Zr2MoAu (Fm-3m, No. 225), in the unit cell of Ti2MoAu; BEEF-vdW; calculated band gap: 0.0 eV
1T-hafnium(IV) sulfide (P-3m1, No. 164), at 8 gigapascals; rVV10 (remark: without LO-TO splitting); highest zone-center phonon: 363 cm-1 [measured: HfS2 (1T, P-3m1) at ambient pressure: highest zone-centre phonon = 337.4 cm⁻¹ (single crystal, 300 K, Raman scattering)]
NbRhNi2 (P4/mmm, No. 123); rSCAN; formation energy: -0.4 eV/atom
CaTiV2O8 (I-4m2, No. 119); PBEsol; lowest optical phonon at the zone centre (negative if imaginary): 79.38 cm⁻¹; mean electronic relative permittivity: 5.870; long-wavelength refractive index (mean over directions): 2.423
KLiCdO2 (P3m1); optB86b-vdW; volume: 15 Å³/atom
Co2SnGe2 (P-3m1, No. 164); HSEsol (remark: without LO-TO splitting); highest zone-center phonon: 342 cm-1
Hg4STe3 (C2/m, No. 12); r2SCAN; volume: 27 Å³/atom
LaY3Se6 (Fdd2, No. 43); PET-OMAD-S (machine-learned potential); bulk modulus: 36 GPa
Sr2LaRu3O9 (P-3m1); SOGGA; density of states within about 0.4 eV of the Fermi level: 0.592 states/eV per atom; spin polarisation near the Fermi level: -17.36 %; largest spin moment on one atom: 0.959 μB
AgVF6 (C2/m, No. 12), uniaxial ε_[010] = +2%, ε⊥ = 0; PBEsol (remark: doubtful); static dielectric constant: 8
Rb3Ag3Sb2 (R-3m, No. 166); r2SCAN+D3(BJ); calculated band gap: 1.5 eV
iron arsenide sulfide (FeAsS) (P21/c, No. 14); AM05 (remark: doubtful: the k-points may have missed a band edge, or a crossing of bands); calculated smallest direct gap: 0.851 eV [measured: band gap = 0.78 eV]
Mo3S5Te (P31m, No. 157); r2SCAN+rVV10; lowest optical phonon at the zone centre (negative if imaginary): -73.08 cm⁻¹
ScSbSe3 (P21/m), +2% uniaxial strain along [100], other dimensions held; HSE06+D3(BJ); calculated smallest direct gap: 1.322 eV; energy relative to the unstrained cell: 2.700 meV/atom; uniaxial stress, positive in tension: 1.752 GPa
MnAlSn (Pnma, No. 62); r2SCAN; lowest optical phonon at the zone centre (negative if imaginary): 101.1 cm⁻¹
CsMg2Hg2As3 (Pmmm, No. 47); PBEsol; shear modulus (Hill average): 17.30 GPa; Young's modulus (Hill average): 43.57 GPa; Poisson's ratio (Hill average): 0.260; longitudinal speed of sound in a polycrystal: 2.900 km/s; transverse speed of sound in a polycrystal: 1.653 km/s; elastic Debye temperature: 183.5 K